{"formula": "ordered Sc0.75In0.25N", "sg": "R-3m", "xc": "SevenNet-0 (machine-learned potential)", "c44 [GPa]": 78.39, "ν (Hill average)": 0.286, "polycrystalline P-wave velocity [km s⁻¹]": 7.388, "transverse elastic wave velocity in the polycrystal [km s⁻¹]": 4.046, "Debye temperature derived from elastic moduli [K]": 590.5}
{"formula": "B1 Hf2 O1", "sg": "R-3m", "xc": "MACE-MPA-0 (machine-learned potential)", "c44 [GPa]": 88.08, "ν (Hill average)": 0.276, "polycrystalline P-wave velocity [km s⁻¹]": 4.743, "transverse elastic wave velocity in the polycrystal [km s⁻¹]": 2.637, "Debye temperature derived from elastic moduli [K]": 370.2}
{"formula": "C2 Si1 Ta1", "sg": "R3m", "xc": "PET-OMAD-S (machine-learned potential)", "c44 [GPa]": 55.85, "ν (Hill average)": 0.312, "polycrystalline P-wave velocity [km s⁻¹]": 6.379, "transverse elastic wave velocity in the polycrystal [km s⁻¹]": 3.337, "Debye temperature derived from elastic moduli [K]": 482.9}
{"formula": "Fe7Al2Ga2", "sg": "P-6m2", "xc": "MACE-MPA-0 (machine-learned potential)", "c44 [GPa]": 32.30}
{"formula": "TaAs", "sg": "P-6m2", "xc": "PET-OMat-S (machine-learned potential)", "c44 [GPa]": 174.0, "ν (Hill average)": 0.250, "polycrystalline P-wave velocity [km s⁻¹]": 5.009, "transverse elastic wave velocity in the polycrystal [km s⁻¹]": 2.891, "Debye temperature derived from elastic moduli [K]": 367.2}
{"formula": "H6 O6 Sc1 Y1", "sg": "P-6", "xc": "MACE-MPA-0 (machine-learned potential)", "remark": "doubtful: the cell is unstable against strain in DFT", "c44 [GPa]": 22.94, "ν (Hill average)": 0.376, "polycrystalline P-wave velocity [km s⁻¹]": 5.525, "transverse elastic wave velocity in the polycrystal [km s⁻¹]": 2.462, "Debye temperature derived from elastic moduli [K]": 407.0}
{"formula": "Pt3 Sc1", "sg": "Pm-3m", "case": "lattice fixed to that of ScGa3", "xc": "PBEsol", "c44 [GPa]": 94.98, "ν (Hill average)": 0.280, "polycrystalline P-wave velocity [km s⁻¹]": 4.074, "transverse elastic wave velocity in the polycrystal [km s⁻¹]": 2.253, "Debye temperature derived from elastic moduli [K]": 293.0}
{"formula": "Bi2 Ni1 O6 Pb1", "sg": "R3", "xc": "MACE-MPA-0 (machine-learned potential)", "c44 [GPa]": 43.60, "ν (Hill average)": 0.321, "polycrystalline P-wave velocity [km s⁻¹]": 4.023, "transverse elastic wave velocity in the polycrystal [km s⁻¹]": 2.064, "Debye temperature derived from elastic moduli [K]": 284.0}
{"formula": "Si3 Sr1 Zn1", "sg": "I4mm", "xc": "PET-MAD-S 1.6 (machine-learned potential)", "c44 [GPa]": 51.47, "ν (Hill average)": 0.314, "polycrystalline P-wave velocity [km s⁻¹]": 5.000, "transverse elastic wave velocity in the polycrystal [km s⁻¹]": 2.602, "Debye temperature derived from elastic moduli [K]": 324.6}
{"formula": "niobium arsenide", "sg": "I4_1md", "case": "lattice fixed to that of NbP", "xc": "MACE-MPA-0 (machine-learned potential)", "c44 [GPa]": 116.3, "ν (Hill average)": 0.332, "polycrystalline P-wave velocity [km s⁻¹]": 7.608, "transverse elastic wave velocity in the polycrystal [km s⁻¹]": 3.815, "Debye temperature derived from elastic moduli [K]": 510.4, "experiment": "unstrained NbAs (Weyl semimetal phase, I41md): Debye temperature 450 K (single crystal, calorimetric, thermal relaxation calorimetry)"}
{"formula": "Al1 Ga1 In1 P3", "sg": "P3m1", "xc": "MACE-MPA-0 (machine-learned potential)", "c44 [GPa]": 32.21, "ν (Hill average)": 0.296, "Vickers hardness HV from an empirical formula [GPa]": 5.755, "polycrystalline P-wave velocity [km s⁻¹]": 5.952, "transverse elastic wave velocity in the polycrystal [km s⁻¹]": 3.205, "Debye temperature derived from elastic moduli [K]": 376.2}
{"formula": "As1 In3 P2", "sg": "P3m1", "xc": "SevenNet-l3i5 (machine-learned potential)", "c44 [GPa]": 26.61, "ν (Hill average)": 0.275, "Vickers hardness HV from an empirical formula [GPa]": 4.408, "polycrystalline P-wave velocity [km s⁻¹]": 4.401, "transverse elastic wave velocity in the polycrystal [km s⁻¹]": 2.453, "Debye temperature derived from elastic moduli [K]": 269.5}